First-principles data

| Compound | Space group | Method | Result | lab value |
|---|---|---|---|---|
| zinc metatitanate (ZnTiO3) | R-3c, no. 167 | r2SCAN | splitting of the top two valence bands 0.00 eV | - |
| GaYGe | I41md, no. 109 | r2SCAN | E_form -0.70 eV per atom | - |
| AcLiTeO5 | C2/c, no. 15 | r2SCAN | electron DOS effective mass 0.58 m_0; effective density of states in the conduction band at 300 K 1.1e+19 cm^-3; splitting between the lowest and second-lowest conduction bands 1.51 eV; effective mass (holes) 3.9 m_0; hole DOS mass mdh 8.0 m_0; Nv at 300 K 5.7e+20 cm^-3 | - |
| Zn2CuMg4 | R-3m, no. 166 | r2SCAN | V/N 18.4 Å3/atom | - |
| Zn3Pt2Y | P6/mmm, no. 191 | r2SCAN | Y 4d partial density of states at the Fermi level per eV per Y atom 0.97; Pt 5d partial density of states at the Fermi level per eV per Pt atom 0.17; Zn 3d partial density of states at the Fermi level per eV per Zn atom 0.013 | - |
| SrO2 | P42/mnm | r2SCAN | electron band mass 0.86 m_0 | - |
| CrInScCl6 | C2, no. 5 | r2SCAN+U+rVV10 | electron DOS effective mass 5.6 m_0; effective density of states in the conduction band at 300 K 3.3e+20 cm^-3; gap to the next-higher conduction band in the same spin channel 0.44 eV; E_CBM(opposite spin) − E_CBM 0.44 eV; effective mass (holes) 9.3 m_0; hole DOS mass mdh 6.3 m_0 | - |
| Al2Co | Fd-3m, no. 227 | r2SCAN | V/N 13.0 Å3/atom | - |
| PbCa2BaCl8 | P2/m, no. 10 | r2SCAN+rVV10 | E_form -2.45 eV per atom | - |
| NiMn2N | P63/mmc, no. 194 | r2SCAN | Bader partial charge averaged over Mn sites 1.00 e; Bader partial charge averaged over Ni sites -0.49 e; Bader partial charge averaged over N sites -1.50 e | - |
| Sn3WNb12 | Pmmm, no. 47 | r2SCAN | energy width ΔE of the hyperbolic window 0.00 eV; average interband dielectric loss factor ε″ over the 800–2500 nm band 63 | - |
| GaNiNd3S7 | P63, no. 173 | r2SCAN | TMF (4f moments excluded) 98 K; Weiss constant θ without 4f-electron moments -98 K; width of the magnon spectrum 25 meV; maximum magnon propagation speed 12 km/s | - |
| GaV5Si2 | I4/mcm, no. 140 | r2SCAN | 4p orbital population per Ga atom (occupied states) 2.6; occupied Ga 4p band center relative to the Fermi level -3.46 eV | - |
| RhScSb | Pnma, no. 62 | r2SCAN | nearest-neighbour bond length d(Rh–Sb) 2.59 Å; nearest-neighbour bond length d(Sc–Rh) 3.02 Å | - |
| TcSc6O12 | R-3, no. 148 | r2SCAN | E_form -3.34 eV per atom | - |
| AlNi5Sb | P4/mmm, no. 123 | r2SCAN | g(EF) 0.33 per eV per atom | - |
| Cd3Te2S | P3m1, no. 156 | r2SCAN+rVV10 shifted to the HSE06 gap | refractive index extrapolated to infinite wavelength 2.61; ion-clamped dielectric constant 6.79; index of refraction at 589 nm 2.76; birefringence Δn at long wavelengths 0.023; birefringence Δn at 589 nm 0.105; photon energy hν at the 1 per micron onset of direct absorption 1.06 eV | - |
| FeCaSi2O6 | P-1, no. 2 | r2SCAN+U | V/N 12.1 Å3/atom | FeCaSi2O6 (C2/c): volume 11.25 Å³/atom (diffraction) |
| GaRu6Nb5 | C2/m, no. 12 | r2SCAN | average interband dielectric loss factor ε″ over the 800–2500 nm band 37 | - |
| Sn4GaCu3La2 | P-4m2, no. 115 | r2SCAN | mass density 7.61 g cm⁻³ | - |
| C8H19N2O2PS2 | P-1, no. 2 | r2SCAN+rVV10 | calculated energy band gap 4.05 eV | - |
| Nd3K3P4S16 | C2/c, no. 15 | r2SCAN+rVV10 | E_form -1.27 eV per atom | - |
| Pt3Mn | Cmmm, no. 65 | r2SCAN | magnitude of ms(Mn) with SOC 4.12 μ_B | - |
| IrTi3Te6 | R-3, no. 148 | r2SCAN | logarithmic volume derivative of the magnetic moment 7.06; hydrostatic bulk modulus 54.5 GPa | - |